monoclinic ordered Sn$_{0.4}$Ge$_{0.6}$ in C2 | DFT-r2SCAN | lattice parameter a 13.47 Å | unit-cell parameter b 6.044 Å | unit-cell edge length c 9.513 Å
KAgF5, (100) film, about 13 Å thick (on the ordered crystal's own axes) | HISS | calculated band gap E$_g$ 0.00 eV
monoclinic Ta$_2$NbW$_3$C$_6$ in Cm, neutral Ta vacancy defect (VTa) (site 2 of 2), 24-atom cell, from the pure elements | GAM (remark: doubtful: it includes the strain energy of another functional's geometry) | formation energy E$_f$ 5.38 eV
tetragonal BaCu$_2$O$_2$ in I4$_1$/amd | SG4 | volume per atom 16.0 Å^3/atom; vs observed: volume 16.48 Å³/atom (diffraction)
monoclinic Ca$_2$Y$_3$S$_6$ in C2/m, Cl-for-S substitution (ClS) (site 2 of 2), 1 in 18 | DFT-r2SCAN | density of states within about 0.4 eV of the Fermi energy 0.293 states/eV per atom
rhombohedral Zr$_6$O$_3$N in R3 | DFT-PBEsol | volume per atom 14.1 Å^3/atom
triclinic NbV$_3$O$_{10}$ in P1 | mBEEF (remark: doubtful: it includes the strain energy of another functional's geometry) | alloy formation enthalpy from the C2/m parent compounds Nb$_2$O$_5$ and V$_2$O$_5$ 23.21 meV atom⁻¹
tetragonal MoPt$_9$In$_2$ in P4/mmm, Zn-for-Pt substitution (ZnPt) (site 3 of 4), 1 in 18 | OFR2 (remark: doubtful: it includes the strain energy of another functional's geometry) | substitution energy E$_{sub}$ 0.04 eV
rhombohedral SrZnO$_2$ in R$\bar{3}$m | DFT-r2SCAN | formation energy per atom -2.20 eV atom⁻¹
triclinic BaBi$_2$F$_{12}$ in P$\bar{1}$, neutral F vacancy defect (VF) (site 3 of 6), 30-atom cell | r²SCAN+D3(BJ) | mean outward displacement of first-shell atoms from the defect site -0.050 Å | maximum change in position of a host atom 0.298 Å
orthorhombic CaPbO$_3$ in Pnma, (001) face, 11.3 Å film | DFT-HSE06 | electron affinity 5.14 eV
CaAu2GaGe in P4/nmm | DFT-HSE06 | density of states within about 0.4 eV of the Fermi energy 0.351 states/eV per atom